dirhodium trioxide (R-3c, no. 167) was studied in r²SCAN0, where its calculated least direct gap equals 3.85 eV. Measurements on Rh2O3 (III, Pbca) find a band gap of 1.2 eV.

CaZn2N2 (P-3m1) was studied in vdW-DF2, where its calculated least direct gap equals 0.49 eV. In the lab, CaZn2N2 (P-3m1) shows a band gap of 1.98 eV (trigonal, isostructural to CaMg2N2, ceramic, 10 K, photoluminescence).

orthorhombic strontium metaplumbate was studied in vdW-DF3-opt2, where its calculated least direct gap equals 0.85 eV. In experiments on it, the band gap is 1.76 eV (optical).

Within PBE+D3, LiV3O8 (P21/m) is found to have a calculated least direct gap of 1.91 eV.

Within mBJ, vacancy-ordered double perovskite Cs2SnBr6 (Fm-3m) (on the r2SCAN+rVV10 structure) is found to have a calculated least direct gap of 2.38 eV.

Within r²SCANh, Rb(H2SeO3)(HSeO3) (P2_12_12_1, no. 19) (at the r2SCAN geometry) is found to have a calculated least direct gap of 5.49 eV. Experimentally, it has an optical gap of 4.84 eV (single crystal, 293 K, optical absorption edge).

rhombohedral tetracesium lead hexabromide (based on the r²SCAN-rVV10 crystal structure) was studied in CAM-B3LYP, where its calculated least direct gap equals 7.44 eV. Experimentally, it has an optical gap of 3.94 eV (single crystal, 295 K, optical absorption).

Within PBE0, A15 trichromium silicide is found to have a calculated least direct gap of 1.02 eV.

Within CAM-B3LYP, Bi2I4O13 (P2_12_12_1, no. 19) (at the r2SCAN geometry) is found to have a calculated least direct gap of 7.42 eV.

K2CuGa3Se6 (C2/c, no. 15) was studied in r²SCAN0, where its calculated least direct gap equals 3.32 eV.

LiBaF3 (Pm-3m) was studied in B3LYP, where its calculated least direct gap equals 9.07 eV. When it is measured, the optical gap is 10.08 eV (single crystal, VUV absorption edge).

antifluorite dilithium sulfide (Fm-3m, no. 225) was studied in vdW-DF3-opt2, where its calculated least direct gap equals 4.31 eV.